Simulation summary

Crystal	Space group	System	Theory	Remark	Electron effective mass [electron masses]	experiment
monoclinic K₄AgAuSbAs	Cm, no. 8	biaxially strained by +1.5% in the (001) plane	DFT (PBE)	-	0.33	-
triclinic TaSbO₅	P1, no. 1	ordered, space group P1, 67% unlike pairs	mBJ	-	0.59	-
trigonal ordered Hf₀.₅Zr₀.₅S₂	P3̄m1, no. 164	biaxially strained by -1.2% in the (0001) plane	PBE+D3(BJ)	-	0.56	-
orthorhombic Na₂WO₄	Cmcm, no. 63	-	DFT (PBE)	-	0.65	-
SnSrZr2O6	Amm2	-	DFT (PBE)	doubtful	0.80	-
rhombohedral LaScO₃	R3̄c, no. 167	-	MS2	-	1.16	-
Hf3ZrO8	P-42m	+1% biaxial strain in the (001) plane	PW91	-	0.86	-
alpha-Si₃N₄	P31c, no. 159	biaxially strained by -0.75% in the (0001) plane	DFT (PBEsol)	-	0.69	Si3N4 (amorphous): electron mass 0.5 m_e (film, approximate value)
tetragonal NaNbO₂S	P4/mmm, no. 123	at 5 gigapascals	SCAN	doubtful	0.27	-
rhombohedral ordered AlP₀.₅As₀.₅	R3m, no. 160	+1.5% [0001] uniaxial strain	r2SCAN+D4	-	0.32	-
rhombohedral Mg₇SeTe₆	R3̄m, no. 166	biaxially strained by -1.2% in the (0001) plane	DFT (PBE)	-	0.22	-
tetragonal ordered PbW₀.₅Mo₀.₅O₄	I4̄, no. 82	biaxially strained by +3% in the (100) plane	optB88-vdW	doubtful	1.17	-
trigonal Au₂BiScO₄	P3̄m1, no. 164	same cell size and shape as Au₂BiGaO₄	DFT (PBEsol)	-	0.38	-
orthorhombic LiAgGeO₃	Pmm2, no. 25	-	DFT (PBE)	-	0.41	-
O3-type NaCrS2	R-3m	-	DFT (PBEsol)	-	0.81	-
Pb2TiHfO6	P4/mmm	at 2 GPa	DFT (PBE)	doubtful	0.74	-
trigonal ScInYN₃	P3̄m1, no. 164	biaxially strained by +1.5% in the (0001) plane	DFT (PBE)	-	0.37	-
orthorhombic SiO₂	Fddd, no. 70	(001)-plane biaxial strain: +1%, cell clamped out of plane	DFT (PBEsol)	-	0.52	SiO2 (amorphous): electron mass 0.5 m_e (film, tunnelling effective mass, thermally grown thin oxide, Fowler-Nordheim tunnelling)
α-Ga₂O₃	-	+1% [0001] uniaxial strain	DFT (LDA)	-	0.23	Ga2O3 (alpha (corundum, rhombohedral), R-3c): electron mass 0.316 m_e (film, along c, infrared ellipsometry)
orthorhombic ordered PbS₀.₅Se₀.₅	Amm2, no. 38	-	DFT (PBE)	-	0.16	-
Rb2Au2Hf2PN3	Fmm2	-	DFT (PBEsol)	doubtful	0.32	-
monoclinic InAu₇O₄	C2/m, no. 12	-	DFT (PBEsol)	-	0.38	-
tetragonal LaYAl₂O₆	P4/mmm, no. 123	-	DFT (PBEsol)	-	0.49	-
GaSe	-	nanosheet, uniaxial strain ε_xx = +1.5%, x ∥ shortest lattice vector	DFT (LDA)	-	0.14	-